Calculated properties

Compound  Symmetry  System  Theory  Remark  Result  lab value
TiBr3 (titanium bromide)  -  sheet  PBE  -  vacuum work function 5.0 eV  -
SnS2 (tin sulfide)  -  sheet  PBEsol  -  E_vac − E_CBM 5.3 eV  -
GeSb2Se4  -  neutral Se-on-Ge antisite in a sheet, 28-atom cell  optB88-vdW  doubtful  E_vac − E_CBM 4.7 eV  -
GaAlP2 (gallium aluminum phosphide)  R3m, #160  -  PBE  -  ΔH_f -0.5 eV/atom  -
Cu2InAl3 intermetallic  Fmm2, #42  (110) slab, 6.5 Å slab  PBEsol  -  specific surface energy 1.1 J m⁻²  -
Ga4Al2As3P3  P1  -  GFN1-xTB (tight binding)  -  VRH shear modulus G 34.27 GPa; VRH Young's modulus 86.71 GPa; highest Γ-point phonon frequency of the simulation cell 388.9 cm^-1; enthalpy of mixing ΔH_mix from the Cc end members Ga2AlP3 and Ga2AlAs3 -23.61 meV atom⁻¹; Poisson's ratio (Voigt–Reuss–Hill average) 0.265; theoretical Vickers hardness (H_v, empirical model) 5.175 GPa  -
Cu2As (copper arsenide)  P4/nmm, #129  (100) slab, 5.6 Å slab  PBE  -  mean density of states in a window of roughly ±0.2 eV centred on E_F 0.505 states/eV per atom  -
(100)-oriented Au surface  I4/mmm, #139  15.2 Å slab  LDA  -  specific surface energy 1.6 J m⁻²  Au (Fm-3m): mean surface energy = 1.4 J/m² (solid-vapor)
O3-NaO2Rh  -  -  LDA  -  theoretical largest E_g near the Fermi energy 1.112 eV; theoretical E_LUMO − E_HOMO 1.112 eV  band gap = 1.8 eV (298 K, UV-vis diffuse reflectance)
PdSe2 (palladium selenide)  Pa-3, #205  neutral Se-on-Pd antisite defect, 24-atom cell, Pd-rich growth conditions  SevenNet-0 (machine-learned potential)  -  formation enthalpy 1.8 eV  -
Ga2In2SSeTe2  Cm, #8  -  LDA  doubtful: it includes the strain energy of another functional's geometry  enthalpy of mixing ΔH_mix from the Cm end members In4Te2SeS and Ga4Te2SeS 5.496 meV atom⁻¹  -
HfSTe  P3m1  sheet, 1 layer  PBE  doubtful  vacuum work function 4.8 eV  -
Pb3S2Se  I4/mmm, #139  Cl replacing S, 1 of 10 replaced  rev-vdW-DF2  -  theoretical largest E_g near the Fermi energy 0.524 eV; theoretical E_LUMO − E_HOMO 0.000 eV  -
CuFeMn2O6 (copper iron manganese oxide)  R3, #146  -  PBEsol  -  unit-cell parameter a 4.881 Å; unit cell dimension c 13.70 Å  -
Mg2Ag5 intermetallic  Immm, #71  -  SevenNet-0 (machine-learned potential)  -  bulk elastic modulus 72 GPa  -
SnSi4Ge5  Cm  Bi substituting for Si (site 4 of 4), 1 in 12  LDA  doubtful: it includes the strain energy of another functional's geometry  substitutional energy 1.2 eV  -